formula  space group  case  functional  remark  result  measured
Ga2PbO4  Ama2, orthorhombic  bromine atom occupying an oxygen lattice site (site 2 of 3), doped with 4.17% bromine  revPBE  -  calculated widest gap near the Fermi level 3.392 eV; calculated gap between filled and empty levels 0.000 eV  -
ordered Sn0.75Si0.25O2  R-3, rhombohedral  neutral oxygen monovacancy (next to 3 Sn), simulation box of 24 atoms  PBEsol  -  calculated widest gap near the Fermi level 1.071 eV; calculated gap between filled and empty levels 1.071 eV  -
bütschliite CaK2C2O6  -  aluminum atom occupying a carbon lattice site, doped with 12.5% aluminum  PBEsol  doubtful: the moment doesn't fit the electron count, so bands are partly filled on this k-mesh  calculated widest gap near the Fermi level 4.030 eV; calculated gap between filled and empty levels 0.000 eV  -
ZnCaF4  C2/c, monoclinic  -  PBE0@PBE  -  calculated widest gap near the Fermi level 8.594 eV; calculated gap between filled and empty levels 8.594 eV  -
luzonite AlGa3As4  P-43m  B substituting for Ga, 1 in 12  HSE06@PBE  -  calculated widest gap near the Fermi level 1.519 eV; calculated gap between filled and empty levels 1.519 eV  Ga0.75Al0.25As (alloy, F-43m): band gap 1.81 eV (film, 300 K, direct, reflectivity)
GeBi2Te4  R-3m, rhombohedral  -  HSE06@PBE  -  calculated widest gap near the Fermi level 0.852 eV; calculated gap between filled and empty levels 0.852 eV  band gap 0.18 eV
Zr2GeSiO8  P-4m2, tetragonal  -  HSE06  -  calculated widest gap near the Fermi level 6.267 eV; calculated gap between filled and empty levels 6.267 eV  -
ordered GaSb0.25As0.75  P3m1, trigonal  indium atom occupying a gallium lattice site (site 3 of 4), 1 of 16 replaced  PBEsol0  -  calculated widest gap near the Fermi level 0.901 eV; calculated gap between filled and empty levels 0.901 eV  GaSb0.25As0.75 (alloy, F-43m): band gap 1.08 eV (film, 300 K, photoemission)
ordered AlAs0.75P0.25  P-43m, cubic  neutral phosphorus monovacancy, simulation box of 32 atoms  TPSS  -  calculated widest gap near the Fermi level 1.301 eV; calculated gap between filled and empty levels 0.000 eV  -
InGa3Se3S  P3m1  -  HSE06  -  calculated widest gap near the Fermi level 1.564 eV; calculated gap between filled and empty levels 1.564 eV  -
zinc-blende AlAs  F-43m  neutral Li interstitial, 54-atom cell  r2SCAN  -  calculated widest gap near the Fermi level 1.765 eV; calculated gap between filled and empty levels 0.000 eV  undoped AlAs (zincblende, F-43m): band gap 2.13 eV (300 K)
Ge3SSeTe  P3m1, trigonal  bismuth atom occupying a germanium lattice site (next to 3 S), 1 of 12 replaced  r2SCAN  -  calculated widest gap near the Fermi level 0.334 eV; calculated gap between filled and empty levels 0.000 eV  -
ZnCdMg6O8  P4/mmm, tetragonal  arsenic atom occupying an oxygen lattice site (next to 6 Mg), 1 of 16 replaced  HSE06  -  calculated widest gap near the Fermi level 1.550 eV; calculated gap between filled and empty levels 0.000 eV; net spin moment of the cell 1 μB; largest spin moment on one atom 0.368 μB  -
In2Ga2Se3Te  P3m1  -  PBE+D3(BJ)  -  calculated widest gap near the Fermi level 0.259 eV; calculated gap between filled and empty levels 0.259 eV  -
lithium hexafluorophosphate  R-3, rhombohedral  arsenic atom occupying a phosphorus lattice site, +3% biaxial strain in the (0001) plane (indexed on the ordered cell), 1 in 4  PBE  -  calculated widest gap near the Fermi level 5.101 eV; calculated gap between filled and empty levels 5.101 eV  -
ordered In0.5Ga0.5S  P-6m2, hexagonal  -  PBE+D3  -  calculated widest gap near the Fermi level 1.022 eV; calculated gap between filled and empty levels 1.022 eV  -
Hg3Cd3Se2Te4  P1, triclinic  neutral tellurium monovacancy (next to 3 Cd and 1 Hg), simulation box of 24 atoms  r2SCAN+D3(BJ)  -  calculated widest gap near the Fermi level 0.539 eV; calculated gap between filled and empty levels 0.539 eV  -
K2Sb2ZrS6  P-3  neutral Sb interstitial, 33-atom cell  r2SCAN  -  calculated widest gap near the Fermi level 0.492 eV; calculated gap between filled and empty levels 0.000 eV  -
AuAlC2N4  C2/m  -  HSE06  -  calculated widest gap near the Fermi level 3.284 eV; calculated gap between filled and empty levels 3.284 eV  -
BaPbZr2O6  Amm2  neutral O vacancy (site 4 of 4), 30-atom cell  HSE06@PBE  doubtful  calculated widest gap near the Fermi level 2.586 eV  -
ordered Mg0.5Zn0.5O  Pm, monoclinic  nitrogen atom occupying an oxygen lattice site (site 3 of 6), 1 of 12 replaced  PBEsol  -  calculated widest gap near the Fermi level 1.743 eV; calculated gap between filled and empty levels 0.000 eV  Mg0.5Zn0.5O (alloy, P63mc): band gap 4.5 eV (film)
α-lithium metaborate  -  -  r2SCAN  -  calculated widest gap near the Fermi level 6.341 eV; calculated gap between filled and empty levels 6.341 eV  optical gap 7.56 eV (vacuum-UV transmission cutoff)
H2MnO2  C2/m, monoclinic  neutral hydrogen self-interstitial, simulation box of 30 atoms  rSCAN  -  calculated widest gap near the Fermi level 1.363 eV; calculated gap between filled and empty levels 0.000 eV  -
magnesium germanium diphosphide  Pna21, orthorhombic  -  r2SCAN  -  calculated widest gap near the Fermi level 1.699 eV; calculated gap between filled and empty levels 1.699 eV  MgGeP2 (sphalerite, F-43m): band gap 2.0 eV